Simulation summary

| Crystal | Symmetry | System | Method | Remark | Highest phonon wavenumber at q = 0 (without LO–TO splitting) [cm-1] | observed |
|---|---|---|---|---|---|---|
| CaPtN | P42/mmc | - | r2SCAN meta-GGA | without LO-TO splitting | 882 | - |
| Pb2CdS3 | Immm | - | r2SCAN meta-GGA | without LO-TO splitting | 235 | - |
| Ti2BN | Cmcm | under +2.25% shear between [100] and [010] | r2SCAN meta-GGA | without LO-TO splitting | 808 | - |
| CdCaO2 | P4/mmm | - | vdW-DF-cx | without LO-TO splitting | 398 | - |
| ordered Cd0.4Hg0.4Zn0.2Se | R3m | - | r2SCAN meta-GGA | without LO-TO splitting | 219 | - |
| Hf2ZrN | Immm | - | HSE06 hybrid DFT | without LO-TO splitting | 570 | - |
| CuAgScSi | F-43m | - | PET-MAD-S 1.6 (machine-learned potential) | without LO-TO splitting | 243 | - |
| Ag3CoC6P6 | P-31m | - | r2SCAN meta-GGA | without LO-TO splitting | 1343 | - |
| α-Sn | Fd-3m | -0.5% biaxial strain in the (110) plane | GFN1-xTB (tight binding) | without LO-TO splitting | 217 | Sn (diamond cubic (alpha-Sn), Fd-3m): highest zone-centre phonon 198 cm⁻¹ (film, 300 K, Raman spectroscopy) |
| ordered Sc0.25In0.25Al0.5N | P-4m2 | pressure: 15 GPa | PET-OMat-S+D3(BJ) (machine-learned potential) | without LO-TO splitting | 790 | - |
| AlIn4AuTe8 | P-42m | - | PET-OMAD-S (machine-learned potential) | without LO-TO splitting | 308 | - |
| ZnSrSO5 | C2/c | - | HSE06 hybrid DFT | without LO-TO splitting | 836 | - |
| SnIrSe4 | C2/m | -0.8% (100) biaxial strain | r2SCAN+D3(BJ) | without LO-TO splitting | 223 | - |
| ZnIrLa | P-6m2 | +2.4% axial strain along [1-100] at fixed cross-section | HSEsol | without LO-TO splitting | 210 | - |
| ordered RbBr0.5I0.5 | R-3m | - | DFT (PBEsol) | without LO-TO splitting | 88 | - |
| Al3CuCo2 | Cmmm | - | PET-OMat-S (machine-learned potential) | without LO-TO splitting | 346 | - |
| AlCr6Si | P4/mmm | - | r2SCAN meta-GGA | doubtful; without LO-TO splitting | 392 | - |
| Sr2Sb2O5 | C2/m | - | HSE06 hybrid DFT | without LO-TO splitting | 669 | - |
| HgPd5 | Cmmm | constrained to the Pd5Zn lattice | PET-OMat-S (machine-learned potential) | without LO-TO splitting | 222 | - |
| GeNb3C3Sn | Pmm2 | +1.5% biaxial strain in the (001) plane | rVV10 | without LO-TO splitting | 611 | - |
| NiPtCa2Ge2 | P-4m2 | - | HSE06 hybrid DFT | without LO-TO splitting | 217 | - |
| Ga2Al3As5 | Cm | -1.6% uniaxial strain along [100] | r2SCAN meta-GGA | without LO-TO splitting | 377 | - |
| Hf2ScMgN | P4/mmm | - | DFT (PBEsol) | without LO-TO splitting | 540 | - |
| 2H-tin disulfide | - | under uniaxial strain of +1.6% in the [11-20] direction | r2SCAN+D3(BJ) | without LO-TO splitting | 341 | unstrained SnS2 (P-3m1): highest zone-centre phonon 339 cm⁻¹ (single crystal, room-temperature far-infrared reflectivity) |
| AgNb8 | I4/mmm | - | r2SCAN meta-GGA | without LO-TO splitting | 226 | - |
| ordered Hf0.5Zr0.5O2 | Pmn2_1 | - | r2SCAN meta-GGA | without LO-TO splitting | 698 | - |
| Cu2PS4 | I-42m | - | HSE06 hybrid DFT | doubtful: it relaxed to a cell whose proportions differ from the given one's by over 8%; without LO-TO splitting | 554 | - |
| Li2TeIBr5 | Cm | +2% axial strain along [100] at fixed cross-section | r2SCAN+D3(BJ) | without LO-TO splitting | 268 | - |
| ordered Mg0.5Hg0.25Zn0.25Te | Pmm2 | +0.8% (100) biaxial strain | r2SCAN+D3(BJ) | without LO-TO splitting | 266 | - |
| AgK4RbSb2 | R-3m | - | r2SCAN meta-GGA | without LO-TO splitting | 186 | - |
| NaICl2 | C2/c | +1% biaxial strain in the (001) plane | MACE-MPA-0 (machine-learned potential) | without LO-TO splitting | 274 | - |
| MgHg6Te7 | R3m | +1.6% uniaxial strain along [0001], other dimensions held | DFT (PBEsol) | without LO-TO splitting | 246 | - |